Computed values

## Ca4Rh3H12 in Im-3m, N substituting for H (1-fold site), 1 in 24
DFT (r2SCAN) results
remark: doubtful
electronic DOS in a window of about ±0.4 eV centered on the Fermi energy: 0.088 states/eV per atom

## Sr2LaMn2O7 in I4mm
hybrid DFT (HSE06) results
electronic DOS in a window of about ±0.4 eV centered on the Fermi energy: 0.065 states/eV per atom
electron spin polarization in an energy window around E_F: 100 %
maximum atom-resolved spin moment: 3.247 μB
experimental value: Sr2LaMn2O7 (bilayer Ruddlesden-Popper, tetragonal, type-A AFM, I4/mmm): ordered moment = 2.63 μB (for Mn, 20 K, single crystal neutron diffraction)